Calculated properties

PBE run on ZnGeN2 in P21/c, #14, +1% uniaxial strain along [100] finished: average volume per atom = 12 A^3/atom; vs experimental value: unstrained ZnGeN2 (Pna21): volume = 11.40 Å³/atom (diffraction)
SevenNet-l3i5 (machine-learned potential) run on Ru2NiAl3 in Cmmm, #65 finished: average volume per atom = 13 A^3/atom
PET-OMat-S (machine-learned potential) run on LaYAl2O6 in I-42m, #121, +0.8% uniaxial strain along [100] finished: average volume per atom = 11 A^3/atom
PET-OMAD-S+D3(BJ) (machine-learned potential) run on CsCl-type CsAu, at 2 GPa finished: average volume per atom = 30 A^3/atom; vs experimental value: CsAu (Pm-3m) at ambient pressure: volume = 38.60 Å³/atom (293 K, diffraction)
PBE run on rock-salt BaSe in Fm-3m, #225 finished: average volume per atom = 37 A^3/atom; vs experimental value: volume = 35.94 Å³/atom (diffraction)
LDA run on ZnGeO2 in P4mm, #99 finished: average volume per atom = 14 A^3/atom
PET-OMAD-S (machine-learned potential) run on Ba4Hf2ZrTiO12 in I4mm, #107, -1.5% uniaxial strain along [100] finished: average volume per atom = 14 A^3/atom
PBEsol run on BaPI in Cc, -1.2% biaxial strain in the (100) plane finished: average volume per atom = 35 A^3/atom
SevenNet-l3i5 (machine-learned potential) run on TaMoCo4 in F-43m, #216 finished: average volume per atom = 12 A^3/atom
PBEsol run on HfTi3O8 in P2/m, #10, -1% biaxial strain in the (001) plane finished: average volume per atom = 11 A^3/atom
PBE+D4 run on BaAg2Se2 in I4/mmm, +2% biaxial strain in the (001) plane finished: average volume per atom = 25 A^3/atom
PBE run on HgZnSTe in Pmm2, #25 finished: average volume per atom = 28 A^3/atom